formula; space group; case; functional; remark; volume [Å³/atom]; experiment
NaScAg2Cl6; R3; at 6 GPa; HSE06; -; 21; -
C8H7NO2; P21; -; r2SCAN+D3(BJ); -; 9; volume = 9.86 Å³/atom (110 K, diffraction)
tetragonal PbGeTe6; P4/mmm; (110) biaxial strain, ε = +0.8%; PBEsol; -; 31; -
cubic ReSTe; F-43m; -; TM; -; 21; volume = 21.19 Å³/atom (diffraction)
rhombohedral Hf3Zr3PtLi; R3; -; r2SCAN+rVV10; -; 20; -
trigonal Sn3As2Se6; P-31m; -; r2SCAN; -; 27; -
monoclinic HfZrTi2O8; Cm; (001) biaxial strain, ε = -0.8%; r2SCAN; -; 13; -
tetragonal WRu2Ni; P4/mmm; -; HSE12; -; 13; -
orthorhombic MoAl; Pmma; -; optB86b-vdW; -; 15; -
hexagonal AlAuB4; P6/mmm; at 12 gigapascals; MS2; -; 9; -
trigonal ZnS; P3m1; (11-20) biaxial strain, ε = -2.4%; r2SCAN; -; 19; unstrained ZnS (4-layer polytype, P63mc): volume = 19.81 Å³/atom (diffraction)
rhombohedral CsVCl6; R-3m; -; MS-B86bl; -; 38; -
CdRuNi2C; P4/mmm; -; MACE-MPA-0 (machine-learned potential); -; 12; -
tetragonal U2Co2Ga; P4/mbm; -; LDA; -; 16; -
orthorhombic TaGe2; Pnma; -; MACE-MPA-0 (machine-learned potential); -; 17; TaGe2 (P6222): volume = 15.79 Å³/atom (diffraction)
triclinic SeS; P1; at 6 gigapascals; r2SCAN+D3(BJ); -; 20; -
WGaP; C2; +1.5% biaxial strain in the (001) plane; PBEsol; doubtful: it relaxed to a cell whose proportions differ from the given one's by over 8%; 14; -
rhombohedral perovskite LaAlO3; -; (10-10) biaxial strain, ε = +2%; HSE06; -; 11; unstrained LaAlO3 (R-3c): volume = 10.85 Å³/atom (diffraction)
rhombohedral Sc3C2; R-3m; at 5 gigapascals; SG4; -; 15; -
orthorhombic Zr2MnCu; Immm; (001) biaxial strain, ε = -1.5%; PBEsol; -; 16; -
tetragonal Pb2TeS; P4/mmm; -; r2SCAN; -; 31; -
tetragonal ScMnGa; P4/nmm; -; LDA; -; 16; -
triclinic C16H4F6P2Te2; P-1; -; r2SCAN+rVV10; -; 13; -
Al; Fm-3m; at 5 GPa; SevenNet-0 (machine-learned potential); -; 16; Al (Fm-3m) at ambient pressure: volume = 16.41 Å³/atom (diffraction)